Simulation summary

At the r2SCANh level, sylvanite AgAuTe4 shows a V/N of 30 A^3/atom. Measurements on it find a volume of 27.81 Å³/atom (diffraction). At the optB86b-vdW level, orthorhombic KNb3O8 (space group Cmcm) shows a V/N of 15 A^3/atom. In experiments on it, the volume is 14.91 Å³/atom (diffraction). At the RPBE level, orthorhombic Sr2(VO)3(SeO3)5 (space group Pnma) (remark: it relaxed far from the starting structure) shows a V/N of 17 A^3/atom. Experimentally, Sr2(VO)3(SeO3)5 (Pnma) has a volume of 14.57 Å³/atom (293 K, diffraction). According to BLYP, tetragonal Th3Si2 (space group P4/mbm) has a V/N of 27 A^3/atom. Measurements on Th3Si2 (P4/mbm) find a volume of 25.50 Å³/atom (diffraction). At the RPBE level, BaY2CuO5 (space group Pnma) shows a V/N of 14 A^3/atom. In experiments on it, the volume is 13.67 Å³/atom (diffraction). According to optB88-vdW, CoTiO3 (space group R-3) has a V/N of 10 A^3/atom. In experiments on it, the volume is 10.27 Å³/atom (diffraction). According to HSEsol, zinc-blende HgSe (space group F-43m) has a V/N of 28 A^3/atom. Measurements on HgSe (F-43m) find a volume of 27.98 Å³/atom (diffraction). At the HSE06+D3 level, monoclinic FePS3 (space group C2/m) (remark: D3 may have made this false) shows a V/N of 19 A^3/atom. Experiment gives it a volume of 19.73 Å³/atom (diffraction). At the r2SCAN+rVV10 level, monoclinic La2O2(SO4) (space group C2/c) shows a V/N of 14 A^3/atom. At the DFT-r2SCAN level, monoclinic TaCl4 (space group C2/m) shows a V/N of 26 A^3/atom. Experiment gives it a volume of 24.57 Å³/atom (diffraction). According to RPBE, monoclinic AuTeI (space group P2_1/c) (remark: it relaxed far from the starting structure) has a V/N of 47 A^3/atom. When it is measured, the volume is 32.36 Å³/atom (diffraction). At the r2SCAN+D4 level, trigonal Ba3Bi2TeO9 (space group P-3c1) shows a V/N of 16 A^3/atom. In experiments on it, the volume is 16.41 Å³/atom (diffraction). According to r2SCAN-L, D023 HfAl3 (space group I4/mmm) has a V/N of 17 A^3/atom. At the revTPSS level, orthorhombic YNiAl2 (space group Cmcm) shows a V/N of 17 A^3/atom. According to HSE06+D3, rhombohedral Na3Li(SO4)2·6H2O (space group R3c) has a V/N of 9 A^3/atom. At the AM05 level, chalcopyrite ZnGeP2 (space group I-42d) shows a V/N of 20 A^3/atom. Experiment gives it a volume of 20.05 Å³/atom (diffraction).